Computed values

Task: estimate the DFT-r2SCAN result for Y2O2Se (P-3m1, #164).
Answer: volume 17.3 Å³ per atom

Experimentally, WBaO4 (I41/a) has a formation enthalpy of -402 kcal/mol (298 K).
Task: estimate the DFT-PBEsol result for scheelite-type WBaO4 (I41/a, #88).
Answer: formation energy -2.70 eV per atom

Q: What does DFT-r2SCAN give for Ir2Na4K2O7 (C2/m, #12)?
A: The density is 4.55 g/cm³ and the cohesive energy is 4.01 eV/atom.

Task: estimate the r2SCAN+U result for Co3Ba3O8 (C2/c, #15).
Answer: density 5.70 g/cm³

Task: estimate the r2SCANh result for NbRb2SCl5 (I4mm, #107).
Answer: calculated band gap 2.87 eV

Measurements on MoO2 (P21/c) find a volume of 10.96 Å³/atom (diffraction).
Q: What does r2SCAN+U give for MoO2 (Pbcn, #60)?
A: The volume is 11.5 Å³ per atom.

Task: estimate the DFT-r2SCAN result for double perovskite RuCuLa2O6.
Answer: density 7.20 g/cm³, energy above competing phases 18 meV/atom, cohesive energy 5.91 eV/atom and states at Fermi level 0.11 per eV per atom

Task: estimate the r2SCAN+rVV10 result for Cr2BaRb2O8 (R-3m, #166).
Answer: density 4.27 g/cm³, energy above competing phases -17 meV/atom and cohesive energy 5.04 eV/atom